Computed values

GW (G0W0@r2SCAN) gives orthorhombic VBiO$_4$ a calculated E$_g$^dir of 4.10 eV, a Z$_{VBM}$ of 0.75, a quasiparticle renormalization factor Z at the CBM of 0.74, a calculated band-gap energy (incl. SOC) of 3.87 eV and a calculated lowest direct energy gap with spin–orbit effects of 3.94 eV.
r2SCAN+rVV10 predicts that AlInCdTeSe$_3$ in P1, triclinic has a DOS effective mass m$_d$* of the conduction band of 0.18 m_0, an effective density of states for electrons at T = 300 K of 2e+18 cm^-3, an energy difference between the first and second conduction bands of 0.92 eV, a m$_h$ of 0.52 m_0, an effective hole mass for density of states calculations of 0.92 m_0 and a 300 K effective density of valence-band states N$_V$ of 2.2e+19 cm^-3.
r2SCAN predicts that Ba2Zn3Ga in Fmmm has a number of 4p electrons per gallium atom in filled states of 3.5 and an occupied Ga 4p band centre relative to E$_F$ of -1.45 eV.
r2SCAN+rVV10 shifted to the HSE06 gap gives SnSrTeSe in Pmm2, orthorhombic a direct-transition absorption onset at α = 10 × 10⁴ cm⁻¹ of 1.46 eV and an ideal PCE at 0.5 μm absorber thickness (direct transitions only) of 19.3 %.
r2SCAN+rVV10 predicts that InICl2 in C2/m has a mean Bader basin volume V$_{Bader}$ of In of 14.9 Å³, a mean Bader basin volume V$_{Bader}$ of I of 45.4 Å³ and a mean Bader basin volume V$_{Bader}$ of Cl of 31.1 Å³.
r2SCAN predicts that La2Ni4GaSi3 in P-4m2 has an atomic volume of 16.4 Å³/atom.
r2SCAN+rVV10 shifted to the HSE06 gap gives C$_{13}$H$_{10}$N$_4$O in P$\bar{1}$, triclinic a refractive index at 589 nm for light polarized at 37° to b of 1.55, a n at 589 nm along the indicatrix axis 32° from the crystallographic c axis of 1.97 and a principal refractive index at 589 nm (43° from a) of 2.66.
HSE06 gives AcPb$_2$NaS$_4$ in I4/mmm, tetragonal a calculated band gap of 1.34 eV.
r2SCAN gives Ni$_4$CaB$_4$ in P4$_2$/n, tetragonal a C16 of 22.3 GPa.
r2SCAN gives PdLa$_5$ in Cmmm, orthorhombic a N_5d(E$_F$) of La in states/(eV·La atom) of 1.15, a N_4f(E$_F$) of La in states/(eV·La atom) of 0.13 and a N_4d(E$_F$) of Pd in states/(eV·Pd atom) of 0.18.
r2SCAN+rVV10 predicts that Ba5Ge2Br2 in Cmce has an atomic volume of 39.1 Å³/atom.
In the lab, NbO2F (alloy, Pm-3m) shows a band gap of 3.1 eV (diffuse reflectance) and a band gap of 3.2 eV. HSE06 gives NbO$_2$F in Cc, monoclinic a calculated E$_g$^dir of 3.80 eV and a calculated band-gap energy (incl. SOC) of 3.79 eV.